Calculated properties

| Crystal | Symmetry | System | Method | Remark | Result | observed |
|---|---|---|---|---|---|---|
| In4N3P | Cm | +2.4% biaxial strain in the (001) plane | PBEsol | - | energy relative to the unstrained structure 9.945 meV/atom; mean in-plane stress (negative in compression) 3.958 GPa | - |
| Ga3PAs2 | C2/c | - | PBEsol | - | formation energy per atom -0.06 eV atom⁻¹ | - |
| Pb2CdO2I2 | C2/m | - | vdW-DF-cx | - | hole effective mass (harmonic mean over directions) 1.002 m_e; isotropic shear modulus μ (Hill approximation) 18.62 GPa; polycrystalline Young's modulus (Hill) 48.29 GPa; Poisson's ratio (Voigt–Reuss–Hill average) 0.297 | - |
| CrTa4VB6 | P2/m | - | optB86b-vdW | - | computed bandgap energy 0.00 eV | - |
| pyrite-type PbO2 | Pa-3 | +3% uniaxial strain along [001] | mBJ | doubtful: the gap is so narrow that the bands may be crossed or inverted | computed smallest direct gap 0.050 eV | - |
| Cr2PdTe6 | P-31m | at 2 GPa | OFR2 | - | magnetization M 0.57 μB per atom | - |
| CuIn2Bi | R3m | - | SCAN | - | electronic density of states near the Fermi level (within about 0.2 eV) 0.423 states/eV per atom; average electron speed at the Fermi level 9.276 10⁵ m/s | - |
| AgAlSe2O8 | C2/m | - | TPSS | doubtful: it includes the strain energy of another functional's geometry | formation energy per atom -0.99 eV atom⁻¹ | - |
| LaScSb | I4/mmm | - | PBEsol | - | calculated density 6.120 g/cm³; mean NN distance 3.111 Å; unit-cell edge length a 4.483 Å; lattice parameter c 16.51 Å; mean La-site bond distance (CN = 13) 3.631 Å | - |
| CoPd4Ni2Cu | P4mm | -1% biaxial strain in the (001) plane | PBEsol | - | electronic density of states near the Fermi level (within about 0.2 eV) 1.201 states/eV per atom; spin polarization around the Fermi energy -67.09 %; largest on-site spin moment 1.966 μB; energy relative to the unstrained structure 1.735 meV/atom; mean in-plane stress (negative in compression) -2.182 GPa | - |
| TiMo5Ge2 | P-4m2 | at 4 GPa | PBEsol | - | cell volume per atom 14.5 Å³/atom | - |
| Co3Si | Pm-3m | - | PBEsol | - | magnetization M 0.27 μB per atom | - |
| C6H18Cr2N12 | R-3 | - | rVV10 | - | magnetization M 0.16 μB per atom | - |
| AlGa3P4 | P3m1 | - | PET-MAD-S 1.6 (machine-learned potential) | - | cell volume per atom 20.3 Å³/atom | - |
| InGa6As7 | R3m | -0.8% biaxial strain in the (0001) plane | PBEsol | - | energy relative to the unstrained structure 1.550 meV/atom; mean in-plane stress (negative in compression) -1.226 GPa | - |
| zinc-blende SiGe | F-43m | +2% uniaxial strain along [001] | HSE06 | - | cell volume per atom 21.6 Å³/atom | - |
| Lu6As2Sb3Bi | C2/m | on the lattice of Y6As2Sb3Bi | r2SCAN | - | mean NN distance 2.977 Å; mean Lu-site bond distance (CN = 6) 3.053 Å | - |
| BaPbPCl | R3m | - | r2SCAN | - | formation energy per atom -1.41 eV atom⁻¹ | - |
| Bi2Si3O9 | P63/m | - | evGW0@PBEsol | - | computed bandgap energy 5.66 eV | - |
| SrAu2Ga2 | P4/nmm | at 2 GPa | HSE06 | - | computed bandgap energy 0.00 eV | - |
| chalcopyrite CuGaS2 | I-42d | - | SCAN0 | - | computed bandgap energy 3.07 eV | band gap 2.4 eV (chalcopyrite, 300 K) |
| FeCo3Si2 | C2/m | - | PBEsol | - | magnetization M 0.69 μB per atom | - |
| Ni3Co | P63/mmc | -2.4% biaxial strain in the (0001) plane | HISS | doubtful: the run may have ended in a false, metastable or unconverged electronic or spin state | magnetization M 1.07 μB per atom | unstrained Ni3Co (alloy, Fm-3m): saturation moment per atom 0.9625 μB (magnetic induction) |
| CrPt6Cu | Fm-3m | at 4 GPa | PBEsol+DMFT | - | maximum PM-phase persistent d-shell moment 3.337 μB; max. instantaneous d moment 3.624 μB | - |